Calculated properties

[PET-OMAD-S (machine-learned potential)] tetragonal MgNa₂SiSe₄ [#121], keeping the MgAg₂SiSe₄ lattice (remark: without LO-TO splitting): highest zone-center phonon frequency = 435 cm⁻¹
[DFT (PBEsol)] cubic Ir-Cu-Al compound IrCuAl₂ [#225] (remark: without LO-TO splitting): highest zone-center phonon frequency = 321 cm⁻¹
[EAM (force field)] tetragonal Zr-Pt-Ag-Au compound Zr₈Pt₂AgAu [#139], (100)-plane biaxial strain: -0.8% (remark: without LO-TO splitting): highest zone-center phonon frequency = 188 cm⁻¹
[rVV10] trigonal ordered Hf₀.₅Zr₀.₅SeTe [#164], (0001)-plane biaxial strain: +0.5% (remark: without LO-TO splitting): highest zone-center phonon frequency = 214 cm⁻¹
[HSE06 hybrid DFT] hexagonal titanium indium carbide Ti₂InC [#194], -2.25% strain applied along the [0001] axis (remark: without LO-TO splitting): highest zone-center phonon frequency = 653 cm⁻¹
[r2SCAN meta-GGA] Re3Si4 [I4/mmm] (remark: without LO-TO splitting): highest zone-center phonon frequency = 438 cm⁻¹
[SevenNet-0 (machine-learned potential)] ScPtNiCu [Pmmm] (remark: without LO-TO splitting): highest zone-center phonon frequency = 219 cm⁻¹
[r2SCAN meta-GGA] tetragonal La₂Zn₂PSbO₂ [#99] (remark: without LO-TO splitting): highest zone-center phonon frequency = 424 cm⁻¹
[r2SCAN meta-GGA] LaCo3Pd2 [Cmmm], -2% uniaxial strain along [010] (remark: without LO-TO splitting): highest zone-center phonon frequency = 286 cm⁻¹
[PET-OMat-S (machine-learned potential)] orthorhombic Zr-Co-Ag compound Zr₂Co₂Ag [#71], biaxially strained by +1.5% in the (001) plane, cell otherwise fixed (remark: without LO-TO splitting): highest zone-center phonon frequency = 251 cm⁻¹
[DFT (PBEsol)] trigonal AlGeP [#156] (remark: without LO-TO splitting): highest zone-center phonon frequency = 432 cm⁻¹
[r2SCAN meta-GGA] In2O3 [P63/mmc], at 6 GPa (remark: without LO-TO splitting): highest zone-center phonon frequency = 646 cm⁻¹ [expt.: In2O3 (Ia-3): highest zone-centre phonon = 636 cm⁻¹ (at 10 K, by Raman spectroscopy, on a single crystal)]
[r2SCAN meta-GGA] triclinic ordered PtI₀.₅Br₁.₅ [#1], biaxially strained by -3% in the (001) plane, cell otherwise fixed (remark: without LO-TO splitting): highest zone-center phonon frequency = 240 cm⁻¹
[DFT (PBEsol)] orthorhombic titanium copper boride TiCuB [#63] (remark: without LO-TO splitting): highest zone-center phonon frequency = 875 cm⁻¹
[DFT (PBEsol)] vacancy-ordered double perovskite Rb2SnCl6 [Fm-3m] (remark: without LO-TO splitting): highest zone-center phonon frequency = 299 cm⁻¹ [expt.: highest zone-centre phonon = 318 cm⁻¹ (at room temperature, by Raman spectroscopy, on small crystals)]
[DFT (PBEsol)] orthorhombic InAl₅PAs₅ [#25] (remark: without LO-TO splitting): highest zone-center phonon frequency = 406 cm⁻¹